Computed values

We ran LDA on trigonal B3GaN4 (space group P3m1) and found that its enthalpy of formation is -1.1 eV atom⁻¹.

We ran WC on L12 NiAu3 and found that its enthalpy of formation is 0.1 eV atom⁻¹.

We ran LDA on rhombohedral ScIn3O6 (space group R3) and found that its calculated direct gap E_g,dir is 2.242 eV.

We ran LDA on tetragonal Sc2HfZnN (space group P4/mmm) and found that its density of electronic states g(E) within roughly 0.2 eV on either side of the Fermi level is 0.380 states/eV per atom.

We ran PET-OMAD-S (machine-learned potential) on Al2GeTe (space group I-42d) and found that its elastic constant C44 is 34.17 GPa, its VRH Poisson's ratio is 0.284, its polycrystalline longitudinal elastic wave velocity v_l is 4.673 km/s, its polycrystalline shear wave velocity is 2.565 km/s and its θ_D^el is 285.4 K.

We ran r2SCAN on SrCa4CdSe6 (space group C2/m) (-3.6% biaxial strain in the (010) plane, other dimensions held) and found that its E(ε) − E(0) is 29.80 meV per atom and its average of the two in-plane principal stresses (tension taken as positive) is -5.457 GPa.

When YCd5 (space group F-43m) is calculated with MACE-MPA-0 (machine-learned potential), the atomic volume is 24 A^3/atom.

We ran SCAN+rVV10 on monoclinic Cs2AcLaS3O (space group Pm) and found that its atomic volume is 31 A^3/atom.

We ran GLLB-SC on orthorhombic K2AuBi (space group Cmcm) and found that its calculated E_gap is 2.2 eV.

When trigonal Zr5VN6 (space group P-3m1) is calculated with PBEsol (remark: not the ground state; doubtful; without LO-TO splitting), the ω_max(Γ) is 554 cm^-1.

We ran PET-MAD-S 1.6 (machine-learned potential) on monoclinic Cu2SiS3 (+2.4% [001] uniaxial strain) and found that its E(ε) − E(0) is 3.084 meV per atom and its tension-positive uniaxial stress is 2.374 GPa.

When rhombohedral BaCu4As2 (space group R-3m) is calculated with r2SCAN, the enthalpy of formation is -0.4 eV atom⁻¹.

When hexagonal HfAuAl (space group P-6m2) is calculated with MACE-MPA-0 (machine-learned potential), the enthalpy of formation is -0.6 eV atom⁻¹.

When ZnIn2S2Se2 (space group P1) (at 4 GPa) is calculated with HSE06, the calculated direct gap E_g,dir is 2.256 eV.

When orthorhombic ordered In0.75Al0.25As0.75Sb0.25 (space group Pmm2) (external pressure of 2 GPa) is calculated with HSE06, the lattice parameter a is 4.270 Å, the unit-cell parameter b is 8.569 Å, the c-axis lattice parameter is 6.010 Å, the crystal density is 5.422 g/cm³, the average nearest-neighbor distance is 2.561 Å and the minimum first-shell distance around As is 2.459 Å.

When CsRbV2N4 (space group F-43m) (-2% uniaxial strain along [110]) is calculated with HSE06, the lowest optical phonon frequency at Γ (imaginary shown as negative) is 59.29 cm^-1.

We ran PBEsol on BaIn2PbCl6 (space group R3) and found that its bulk modulus K is 14 GPa.

We ran r2SCAN on orthorhombic W2PtNi (space group Pmm2) and found that its crystal density is 18.06 g/cm³, its average nearest-neighbor distance is 2.683 Å, its lattice parameter a is 2.696 Å, its unit-cell parameter b is 4.372 Å, its c-axis lattice parameter is 4.847 Å and its mean bond length between the Pt site and its 12 nearest neighbours is 2.729 Å.

When cubic ordered Cd0.75Zn0.25O (space group P-43m) ((110)-plane biaxial strain: +0.5%) is calculated with MACE-MPA-0+D3(BJ) (machine-learned potential) (remark: without LO-TO splitting), the ω_max(Γ) is 487 cm^-1.

As measured, SrTiN2 (P4/nmm) has a band gap of 1.63 eV (polycrystal, optical absorption edge). We ran LDA on SrTiN2 (space group P4/nmm) and found that its calculated E_gap is 0.7 eV.

We ran r2SCAN+SOC on SrPbC4N4S4 (space group C2) and found that its atomic volume is 19 A^3/atom.

We ran r2SCAN on delafossite LaCuO2 (space group R-3m) and found that its orientation-averaged phonon thermal conductivity at 300 K is 14.70 W m-1 K-1, its in-plane (⊥ c) lattice thermal conductivity at 300 K is 12.39 W m-1 K-1, its lattice thermal conductivity parallel to c (300 K) is 19.33 W m-1 K-1 and its Tr(κ_L)/3 at 300 K with zero isotopic mass variance is 14.76 W m-1 K-1.

When cubic TiTaCr4 (space group F-43m) is calculated with HSE06, the enthalpy of formation is 0.6 eV atom⁻¹.

In experiments on unstrained ZnGeN2 (orthorhombic, Pna21), the band gap is 3.3 eV. When orthorhombic ZnGeN2 (biaxially strained by +2.25% in the (001) plane, cell otherwise fixed) is calculated with B3PW91, the calculated direct gap E_g,dir is 3.291 eV.